Calculated properties

PBEsol run on Eu3Pt4In4 [I-43m, cubic] finished: magnetic moment = 1.89 μB per atom
PBEsol run on Fe7Co [Immm, orthorhombic], (001) in-plane biaxial strain of -0.5% finished: magnetic moment = 2.20 μB per atom
LDA run on VW2MoS8 [P3m1], at 1.5 GPa finished: magnetic moment = 0.00 μB per atom
PBE run on antiperovskite Mn3GaC [Pm-3m, cubic], at the lattice parameters of Mn3GaN finished: magnetic moment = 0.78 μB per atom; vs expt.: unstrained Mn3GaC (Pm-3m): saturation moment per atom 0.6622 μB (powder, in a saturating field, 4.2 K, high-field magnetisation)
PBEsol run on Fe5Co3 [Im-3m] finished: magnetic moment = 2.29 μB per atom
LDA run on P3-NaVS2 finished: magnetic moment = 0.50 μB per atom
PBE run on FeIrPtNi [P2/m], on the lattice of FeCoPtNi finished: magnetic moment = 0.93 μB per atom
r2SCAN run on FeSb [Cmcm], -2.4% biaxial strain in the (001) plane finished: magnetic moment = 0.00 μB per atom